Simulation summary

compound & space group & functional & result & lab value \\
\hline
PbSc$_{2}$S$_{4}$ & Pnma & r²SCAN+rVV10 & net magnetic moment μ 0.00 μ_B/atom & - \\
CsAl2F7 & Cmcm & r²SCAN+rVV10 & volume per atom 13.7 Å³ per atom & - \\
Ba2CrMoF6 & I4/mmm & GGA-PBE & net magnetic moment μ 0.00 μ_B/atom & - \\
Li$_{5}$BO$_{4}$ & Pmmn & HSE06 hybrid DFT & calculated energy band gap 7.37 eV & - \\
gadolinium dicarbide & P4$_{2}$/mnm & GGA-PBE & volume per atom 16.0 Å³ per atom & - \\
TaIrGe & Pnma & r2SCAN meta-GGA & volume per atom 15.9 Å³ per atom & - \\
Fe$_{3}$V$_{2}$O$_{8}$ & C2/m & r2SCAN meta-GGA & largest atom-resolved magnetic moment 3.52 μB; saturation magnetization 0.99 T; modulus of the electron spin polarization P(E$_{F}$) 100 %; energy by which FM order is favored over the best competing order 24 meV per magnetic atom & - \\
cryolite-type Na3LuF6 & P21/c & r2SCAN meta-GGA & ΔH$_{f}$ -3.51 eV atom⁻¹ & - \\
InAcTe$_{2}$ & Fm$\bar{3}$m & r2SCAN meta-GGA & volume per atom 33.3 Å³ per atom & - \\
LiSr2CoN2 & P42/mnm & a test of r²SCAN's magnetic order (no splitting calculated) & average altermagnetic spin splitting (HSE06) 0.000 eV & - \\
CaP$_{4}$O$_{11}$ & P2$_{1}$/c & r²SCAN+rVV10 & ΔH$_{f}$ -2.50 eV atom⁻¹ & - \\
Sr$_{2}$CrWO$_{6}$ & C2/m & r²SCAN+U & largest atom-resolved magnetic moment 2.34 μB; saturation magnetization 0.00 T; energy by which FM order is favored over the best competing order -18 meV per magnetic atom & - \\
(C$_{4}$H$_{4}$N$_{2}$)(C$_{2}$Br$_{4}$) & P$\bar{1}$ & r²SCAN+rVV10 & calculated energy band gap 2.97 eV & - \\
CsNaCoO3 & P21 & r²SCAN+rVV10 & net magnetic moment μ 0.00 μ_B/atom & - \\
TaNiIr$_{2}$ & Cmcm & r2SCAN meta-GGA & ΔH$_{f}$ -0.58 eV atom⁻¹ & - \\
ordered KNa$_{0.5}$Li$_{0.5}$O & Ibam & HSE06 hybrid DFT & calculated E$_{g}$ (direct) 4.35 eV & - \\
AgSbSe2 & R-3m & r2SCAN meta-GGA & net magnetic moment μ 0.00 μ_B/atom & - \\
Ag$_{2}$PO$_{3}$ & P$\bar{3}$1m & r²SCAN+rVV10 & ΔH$_{f}$ -1.25 eV atom⁻¹ & - \\
LiLaSi2S6 & P1 & HSE06 hybrid DFT & calculated E$_{g}$ (direct) 3.39 eV & - \\
TlBiS$_{3}$ & Pnma & r²SCAN+rVV10 & theoretical density 6.66 g/cc; energy above the convex hull of competing phases 96 meV per atom; energy of cohesion 3.13 eV atom⁻¹ & - \\
Cs2MnS2 & Ibam & r2SCAN meta-GGA & theoretical density 3.88 g/cc; energy above the convex hull of competing phases -41 meV per atom; energy of cohesion 3.44 eV atom⁻¹ & - \\
CdSbO2F & P21/m & r2SCAN meta-GGA & bulk modulus 54 GPa & - \\
K$_{2}$Ca(CO$_{3}$)$_{2}$ & R$\bar{3}$m & r²SCAN+rVV10 & G 24 GPa; Young's modulus 63 GPa & - \\
LaTi2PtAl5 & I4mm & r2SCAN meta-GGA & largest atom-resolved magnetic moment 0.24 μB; saturation magnetization 0.03 T; modulus of the electron spin polarization P(E$_{F}$) 17 %; energy by which FM order is favored over the best competing order 0.0 meV per magnetic atom & - \\
lutetium oxyfluoride & P4/nmm & r2SCAN meta-GGA & calculated energy band gap 5.04 eV & - \\
double perovskite barium iron molybdate & - & r2SCAN meta-GGA & largest atom-resolved magnetic moment 3.74 μB; saturation magnetization 0.36 T; modulus of the electron spin polarization P(E$_{F}$) 100 % & ordered moment = 4.1 μB (for Fe, give or take 0.1, at 10 K, by neutron diffraction, on a powder), saturation moment per atom = 0.36 μB (powder, SQUID magnetometry) \\
Sr$_{3}$MnNb$_{2}$O$_{9}$ & P321 & r²SCAN+U & volume per atom 13.2 Å³ per atom & - \\
Rb$_{3}$IrO$_{4}$ & I4/mmm & GGA-PBE & ΔH$_{f}$ -1.22 eV atom⁻¹ & - \\
AlCrSe$_{3}$ & P$\bar{3}$m1 & r²SCAN+rVV10 & volume per atom 22.6 Å³ per atom & - \\
HfTi$_{2}$O$_{6}$ & C2/m & r²SCANh & calculated energy band gap 3.80 eV & - \\
LuMg$_{2}$ Laves phase & - & r2SCAN meta-GGA & theoretical density 5.01 g/cc; energy above the convex hull of competing phases -13 meV per atom; energy of cohesion 2.63 eV atom⁻¹; N(E$_{F}$) 0.76 per eV per atom & - \\
B$_{9}$C$_{2}$N$_{9}$ & P3m1 & r2SCAN meta-GGA & ΔH$_{f}$ -1.13 eV atom⁻¹ & - \\